First-principles data

fergusonite LaNbO4 (space group C2/c) was studied in BLYP, where its cell volume per atom equals 15.0 Å^3/atom. In experiments on it, the volume is 13.85 Å³/atom (diffraction).

SbTeI (space group C2/m) was studied in LDA, where its cell volume per atom equals 33.0 Å^3/atom. In experiments on it, the volume is 34.63 Å³/atom (diffraction).

EuF3 (space group Pnma) was studied in rVV10, where its cell volume per atom equals 13.1 Å^3/atom. Experimentally, EuF3 (Pnma) has a volume of 12.74 Å³/atom (diffraction).

Within PBE+D3, CsTmCdTe3 (space group Cmcm) is found to have a cell volume per atom of 35.8 Å^3/atom. Experiment gives it a volume of 36.54 Å³/atom (293 K, diffraction).

SrSn2Se4 (space group Fdd2) was studied in r2SCAN (remark: it relaxed far from the starting structure), where its cell volume per atom equals 31.2 Å^3/atom. Measurements on it find a volume of 28.99 Å³/atom (293 K, diffraction).

Within revPBE, ZrB12 (space group Fm-3m) is found to have a cell volume per atom of 7.9 Å^3/atom. Measurements on it find a volume of 7.82 Å³/atom (293 K, diffraction).

Ce3Ga3Ge2O10S3 (space group P-62c) was studied in HSEsol, where its cell volume per atom equals 15.2 Å^3/atom.

C15 TmPt2 was studied in BLYP, where its cell volume per atom equals 19.6 Å^3/atom. When it is measured, the volume is 17.97 Å³/atom (diffraction).

SiI4 (space group Pa-3) was studied in r2SCAN, where its cell volume per atom equals 46.6 Å^3/atom. In experiments on it, the volume is 42.98 Å³/atom (diffraction).

B2 LaMg (space group Pm-3m) was studied in HSE06+D3, where its cell volume per atom equals 29.1 Å^3/atom. In the lab, it shows a volume of 31.05 Å³/atom (diffraction).

LiGaO2 (space group Pna2_1) was studied in revPBE, where its cell volume per atom equals 11.5 Å^3/atom. Experiment gives LiGaO2 (Pna21) a volume of 10.75 Å³/atom (diffraction).

Within RPBE, BaZnOS (space group Cmcm) is found to have a cell volume per atom of 20.8 Å^3/atom. In the lab, BaZnOS (Cmcm) shows a volume of 19.47 Å³/atom (240 K, diffraction).

K2CuIn3Se6 (space group C2/c) was studied in r2SCANh, where its cell volume per atom equals 29.4 Å^3/atom. When K2CuIn3Se6 (C2/c) is measured, the volume is 28.88 Å³/atom (293 K, diffraction).

rock-salt CaS was studied in HSE06, where its cell volume per atom equals 23.1 Å^3/atom. In experiments on CaS (Fm-3m), the volume is 23.03 Å³/atom (diffraction).

Within HSEsol, B-type Sm2O3 is found to have a cell volume per atom of 14.5 Å^3/atom. Experimentally, Sm2O3 (C2/m) has a volume of 14.97 Å³/atom (diffraction).

Within revTPSS, CdI2-type CoI2 (remark: it relaxed far from the starting structure) is found to have a cell volume per atom of 38.5 Å^3/atom.

zircon DyVO4 was studied in rVV10, where its cell volume per atom equals 13.7 Å^3/atom. In experiments on it, the volume is 13.42 Å³/atom (diffraction).

Rh2Si (space group Pnma) was studied in PBEsol, where its cell volume per atom equals 12.9 Å^3/atom.

PdPb2 (space group I4/mcm) was studied in HSEsol, where its cell volume per atom equals 22.6 Å^3/atom. In the lab, PdPb2 (I4/mcm) shows a volume of 22.95 Å³/atom (diffraction).

RbCoF3 (space group Pm-3m) was studied in r2SCAN+rVV10, where its cell volume per atom equals 13.7 Å^3/atom.

Within HSEsol, CsCl-type TmCd (space group Pm-3m) is found to have a cell volume per atom of 24.2 Å^3/atom. In the lab, it shows a volume of 24.21 Å³/atom (diffraction).

Within B3LYP, Sr2CdGe2OS6 (space group P-42_1m) is found to have a cell volume per atom of 25.5 Å^3/atom.

chalcopyrite AgGaSe2 (space group I-42d) was studied in revTPSS, where its cell volume per atom equals 24.9 Å^3/atom. In the lab, it shows a volume of 24.26 Å³/atom (diffraction).

GdFeO3-type YTiO3 was studied in PBE+D3, where its cell volume per atom equals 11.4 Å^3/atom. Experiment gives it a volume of 11.47 Å³/atom (127 K, diffraction).